Pd2ZrGa [Fm-3m] by r²SCAN+rVV10 → cohesive energy per atom 5.23 eV/atom
greenockite (CdS) by HSE06+D3 → ΔE_f -0.74 eV/atom [expt.: formation enthalpy -144.3 kJ/mol (wurtzite, 298 K)]
Tl2TeI6 [P2_1/c] by vdW-DF2 → cell length a 8.175 Å, b 8.624 Å, lattice parameter c 14.264 Å, lattice angle β 124.17 ° [expt.: a = 7.765, b = 8.174, c = 13.756 Å (X-ray powder diffraction, on the paper's own axes)]
Bi3O4Cl [C2/c] by r²SCAN → cell length a 19.450 Å, b 5.697 Å, lattice parameter c 5.732 Å, lattice angle β 105.78 °
scheelite-type PbWO4 [I4_1/a] by PET-MAD (a learned potential that was trained on r²SCAN), at its own relaxed structure and not DFT's → ΔE_f -2.09 eV/atom [expt.: formation enthalpy -1121 kJ/mol (298 K, Kubaschewski's thermochemical tables)]
hcp Sc by r²SCAN → volume per atom 25.0 Å3/atom [expt.: volume 25.00 Å³/atom (diffraction)]
PrH2 [Fm-3m] by r²SCAN0 → volume per atom 14.3 Å3/atom [expt.: volume 13.99 Å³/atom (diffraction)]
eitelite Na2Mg(CO3)2 by HSE06+D3, Reuss's bound, as under hydrostatic pressure → incompressibility 76 GPa [expt.: bulk modulus 68.6 GPa (single crystal, synchrotron single-crystal XRD in a diamond-anvil cell)]